Experiment gives BaCu3O4 (Cmmm) a volume of 14.97 Å³/atom (diffraction). We ran MACE-MPA-0 (machine-learned potential) on BaCu3O4 (#223) and found that its volume is 13 Å³ per atom. When Ta2W3TiC6 (#99) is calculated with DFT (PBEsol), the density of states within about 0.4 eV of the Fermi level is 0.399 states/eV per atom. We ran WC on a (100) slab of NbPd4 (#87) (15.6 Å film) and found that its work function is 4.3 eV. When Se substituting for As (site 2 of 2) in In7As2Sb5 (P1) (1 in 4) is calculated with PET-OMat-S (machine-learned potential), the substitution energy is -0.5 eV.